Simulation summary

According to r2SCAN, Nb6AlGa (No. 200) has an atomic volume of 17.3 Å3/atom.

Experiment gives C14H14Cl2N2OCd (P-1) a volume of 11.64 Å³/atom (293 K, diffraction). At the HSE06+D3 level, C14H14Cl2N2OCd (No. 2) shows an atomic volume of 11.2 Å3/atom.

According to OFR2, Ta3Ru (No. 223) has an atomic volume of 16.7 Å3/atom.

At the r2SCAN+rVV10 level, NbW3Se5Te3 (No. 156) (under uniaxial strain of -1.5% in the [0001] direction) shows an atomic volume of 22.5 Å3/atom.